Calculated properties

At the r2SCAN level, KNa2Cl3 [Immm] (+3% uniaxial strain along [100]) shows a calculated band gap of 5.67 eV. According to LDA, titanium nitride (-1.5% (001) biaxial strain) (remark: without LO-TO splitting) has a top zone-centre optical mode of 601 cm^-1. According to PBEsol, NaMnSb [P4/nmm] (+2% uniaxial strain along [110]) has a maximum local spin moment of 3.620 Bohr magnetons, a strain energy of 1.505 meV/atom and a stress along the uniaxial loading direction (positive for tension) of 1.016 GPa. Experimentally, unstrained NaMnSb (PbFCl type, P4/nmm) has an ordered moment of 4.08 μB (for Mn, extrapolated to 0 K). At the r2SCAN level, In₄P₃Sb [R3m] (remark: doubtful) shows a C44 of 25.50 GPa, a νH of 0.405, a Vickers hardness (empirical model) of 1.810 GPa, a longitudinal wave speed cL in a polycrystal of 3.875 km s⁻¹, a transverse sound velocity vt of the polycrystalline aggregate of 1.548 km s⁻¹ and a θD from elastic constants of 172.0 K. At the PBEsol level, Mn₄LiO₈ [R3̄m] (+2% uniaxial deformation along [0001]) shows a maximum local spin moment of 2.313 Bohr magnetons, a strain energy of 0.667 meV/atom and a stress along the uniaxial loading direction (positive for tension) of 0.673 GPa. At the MACE-MPA-0 (machine-learned potential) level, yttrium scandate [P6₃/mmc] (-0.8% uniaxial deformation along [11̄00]) shows a mean atomic volume of 13.8 Å³/atom. According to r2SCAN, In [C2/m] has a DOS within ~0.4 eV of EF of 0.451 states/eV per atom. According to HSEsol, Pb2SSe [P4/mmm] (at 1 GPa) has a calculated direct band gap of 0.621 eV. Measurements on PbS0.5Se0.5 (alloy, Fm-3m) at ambient pressure find a band gap of 0.33 eV (300 K). At the PBEsol level, ZrAl₂SrO₆ [R32] shows a mean atomic volume of 10.2 Å³/atom. According to PBEsol, In3GaO6 [R3] (+0.75% biaxial strain in the (0001) plane) has a (0001) out-of-plane strain of -0.734 %. According to SevenNet-0 (machine-learned potential), Sc₅Zr₃Si₈ [C2] has a lowest optical-branch frequency at the BZ center (negative for an imaginary mode) of 86.93 cm^-1. At the PBE level, In₄NPAs₂ [P1] (P1 ordered phase, 50% dissimilar pairs) (remark: doubtful: it relaxed to a cell whose proportions differ from the given one's by over 8%) shows a calculated band gap of 0.00 eV. According to rev-vdW-DF2, GeGa₂Se₄ [R3̄m] has a heat of formation of -0.38 eV/atom. At the MACE-MPA-0 (machine-learned potential) level, RuFeTe4 [P2/m] (+1% uniaxial strain along [010]) (remark: without LO-TO splitting) shows a top zone-centre optical mode of 239 cm^-1. At the PET-OMAD-S (machine-learned potential) level, a 2D slab of PtSnS₂Se₂ (in-plane εxx = εyy = +1.6%) shows a strain energy of 5.215 meV/atom and a mean in-plane stress (σxx + σyy)/2 (negative in compression) of 1.318 N/m. According to r2SCAN, Ag5PS4Cl2 [Amm2] has a calculated direct band gap of 2.146 eV. According to r2SCAN+rVV10, Al₂CuAg [P6̄m2] (+3% (101̄0) biaxial strain) has a DOS within ~0.2 eV of EF of 0.241 states/eV per atom, an avg. Fermi velocity vF of 8.858 10⁵ m/s, a strain energy of 17.55 meV/atom and a mean biaxial stress (tension positive) of 6.131 GPa. At the SevenNet-l3i5 (machine-learned potential) level, TaBaPO₂ [P4/mmm] shows a mean atomic volume of 17.2 Å³/atom. At the MACE-MPA-0 (machine-learned potential) level, A15 V3Sb [Pm-3n] shows a heat of formation of -0.16 eV/atom. At the r2SCAN level, SnHfO2S [P4/mmm] shows a unit-cell edge length a of 4.068 Å, a c of 5.164 Å, a theoretical density of 7.019 g cm⁻³, a mean nearest-neighbour distance of 2.312 Å, a shortest S–neighbor distance in the first coordination shell of 2.582 Å and a maximum distance from S to its first-shell neighbors of 2.877 Å. At the PET-MAD-S 1.6 (machine-learned potential) level, alpha-germanium telluride (+1.5% uniaxial deformation along [112̄0]) shows a strain energy of 1.173 meV/atom and a stress along the uniaxial loading direction (positive for tension) of 0.886 GPa. According to PBE+D3(BJ), TaW2MoS8 [P-6m2] has a heat of formation of -1.02 eV/atom. According to PET-OMat-S (machine-learned potential), ReY₃B₇ [Cmcm] (-2.4% (001) biaxial strain) has a mean atomic volume of 11.4 Å³/atom. In experiments on unstrained ReY3B7 (Cmcm), the volume is 11.98 Å³/atom (diffraction). At the PET-MAD-S 1.6 (machine-learned potential) level, Al₃In₃N₂Sb₄ [P3m1] shows a mean atomic volume of 25.0 Å³/atom.